{"compound": "Nb3Ta5", "space_group": "P4/mmm", "method": "r2SCAN", "real refractive index (193 nm)": 1.005, "193 nm extinction coefficient": 3.107}
{"compound": "tetragonal ZnIr3Re2", "space_group": "P4/mmm", "method": "PBEsol", "formation enthalpy [eV per atom]": -0.22}
{"compound": "cubic CuFe3", "space_group": "Pm-3m", "method": "BEEF-vdW", "remark": "doubtful", "atomic volume [A^3/atom]": 12.0}
{"compound": "triclinic Al3ZnAsSe4", "space_group": "P1", "method": "PET-MAD-S 1.6+D3(BJ) (machine-learned potential)", "atomic volume [A^3/atom]": 23.5}
{"compound": "orthorhombic Mn5B6", "space_group": "Cmmm", "system": "non-spin-polarized", "method": "PBEsol", "calculated E_gap [eV]": 0.00}
{"compound": "hexagonal AuY3Mg3Si2", "space_group": "P-62m", "method": "PBEsol", "atomic volume [A^3/atom]": 21.1}
{"compound": "Ba2BiTaO6", "space_group": "R-3", "system": "at 2 GPa", "method": "GW (G₀W₀@PBEsol)", "calculated direct band gap [eV]": 3.552, "median ħω of optical transitions [eV]": 8.051, "measured": "Ba2BiTaO6 (R-3): band gap = 3.2 eV (film, 40 nm, optical absorption)"}
{"compound": "trigonal AlIn5P5Sb", "space_group": "P3m1", "system": "+2% uniaxial strain parallel to [1-100]", "method": "PBEsol", "elastic strain energy [meV/atom]": 2.283, "uniaxial stress (tension positive) [GPa]": 1.550}
{"compound": "D03 AlFe3", "system": "(111) biaxial strain, ε = +2%", "method": "EAM (force field)", "elastic strain energy [meV/atom]": 8.865, "direction-averaged in-plane stress σip (positive for tension) [GPa]": 5.461}
{"compound": "tetragonal Pb4HgS3Se2", "space_group": "I4/mmm", "method": "PET-OMat-S (machine-learned potential)", "atomic volume [A^3/atom]": 27.7}
{"compound": "orthorhombic AgCuY2Sr2O8", "space_group": "Amm2", "method": "r2SCAN", "remark": "doubtful: the result may have an error that comes from the set-up or the analysis", "mean first-shell distance at the Y site [Å]": 2.515}
{"compound": "FeNi6Ge", "space_group": "P4/mmm", "method": "LDA", "remark": "doubtful: it includes the strain energy of another functional's geometry", "formation enthalpy [eV per atom]": -0.18}
{"compound": "hexagonal Cu2Co3Ho", "space_group": "P6/mmm", "method": "BEEF-vdW", "calculated E_gap [eV]": 0.00}
{"compound": "monoclinic Al3Ga2P5", "space_group": "Cm", "system": "-0.75% uniaxial strain parallel to [100]", "method": "N12", "calculated E_gap [eV]": 1.78}
{"compound": "rhombohedral WV4", "space_group": "R-3m", "system": "at 4.5 GPa", "method": "PBEsol", "density of states N(E) averaged over approximately EF ± 0.2 eV [states/eV per atom]": 1.356}
{"compound": "Ag2Se", "space_group": "P-3m1", "method": "LDA (VWN)", "remark": "doubtful", "mean carrier speed at the Fermi energy [10⁵ m/s]": 4.330}